{"compound": "B1 Hf5 N4", "space_group": "I4/m", "method": "SCAN", "density of states within about 0.4 eV of the Fermi level [states/eV per atom]": 0.238}
{"compound": "cubic potassium cesium antimonide", "method": "HSE", "lattice constant a [Å]": 8.685, "density [g/cm³]": 3.375, "mean distance to the nearest neighbour [Å]": 3.761, "shortest distance between two atoms [Å]": 3.761, "measured": "a = 8.61 Å (DO3 type, cubic)"}
{"compound": "Cr2 La3 N6", "space_group": "I4/mmm", "system": "(101) facet, 3.7 Å thick", "method": "HISS", "remark": "doubtful", "magnetic moment [μB/atom]": 0.3}
{"compound": "MgAu2O4", "space_group": "C2/c", "system": "neutral Au-on-Mg antisite, 28-atom cell", "method": "GGA-PBEsol", "remark": "doubtful: it relaxed to a cell whose proportions differ from the given one's by over 8%", "computed widest gap near the Fermi level [eV]": 0.598, "computed gap between filled and empty levels [eV]": 0.026}
{"compound": "Au1 Sc1 Sn1", "space_group": "P6_3mc", "system": "(10-10) facet, 7.8 Å thick", "method": "r²SCAN", "mean distance to the nearest neighbour [Å]": 2.766, "distance between the film's outermost nuclei [Å]": 6.760, "shortest distance between two atoms [Å]": 2.708}
{"compound": "chalcocyanite (copper sulphate)", "method": "HSE", "remark": "not the ground state", "computed gap between filled and empty levels [eV]": 3.457, "largest spin moment on one atom [μB]": 0.806, "measured": "ordered moment = 1 μB (powder, for Cu, neutron diffraction)"}
{"compound": "Bi1 Ga1 Ge2", "space_group": "I-42d", "system": "Al replacing Ge (AlGe), 1 out of 16", "method": "GGA-PBEsol", "substitution energy [eV]": 0.3}
{"compound": "Fe5 Mn2", "space_group": "P-1", "method": "GGA-PBEsol", "density of states within about 0.4 eV of the Fermi level [states/eV per atom]": 1.164, "spin polarisation near the Fermi level [%]": 41.40, "shear modulus (Hill average) [GPa]": 108.8, "Young's modulus (Hill average) [GPa]": 284.0, "largest spin moment on one atom [μB]": 2.149, "Poisson's ratio (Hill average)": 0.305}
{"compound": "ZrCoSi", "space_group": "Pnma", "system": "(100) surface, 16.0 Å film", "method": "v2-sregTM", "density of states within about 0.2 eV of the Fermi level [states/eV per atom]": 0.739}
{"compound": "C2 Hf3 Sb1", "space_group": "P6_3/mmc", "system": "neutral antisite Sb on the Hf sublattice (SbHf) (3-fold site), 48-atom simulation cell, with respect to the elemental phases", "method": "r²SCAN", "formation energy [eV]": 5.1}
{"compound": "Ti2Ni2GeSi", "space_group": "Pmc21", "system": "(010) surface, 21.1 Å film", "method": "HISS", "work function [eV]": 3.9}
{"compound": "Cu1 Ni1 V2", "space_group": "P4/mmm", "system": "(110) facet, 3.5 Å thick", "method": "MACE-MPA-0 (machine-learned potential)", "surface energy [J/m2]": 2.1}
{"compound": "Ti2NiZn5", "space_group": "I4/mmm", "method": "MACE-MPA-0 (machine-learned potential)", "remark": "without LO-TO splitting", "highest zone-center phonon [cm-1]": 233}
{"compound": "Ir1 Mo4 Ru1 Ta1 W1", "space_group": "Pmm2", "method": "PET-OMat-S (machine-learned potential)", "bulk modulus [GPa]": 254}
{"compound": "Ag1 Au1 Ca1 Pd1", "space_group": "I-4m2", "method": "HSE", "density of states within about 0.2 eV of the Fermi level [states/eV per atom]": 0.221, "mean Fermi velocity [10⁵ m/s]": 10.43}
{"compound": "C2 Ge2 Si3 Sn1", "space_group": "Fmm2", "method": "LDA", "density of states within about 0.2 eV of the Fermi level [states/eV per atom]": 0.245}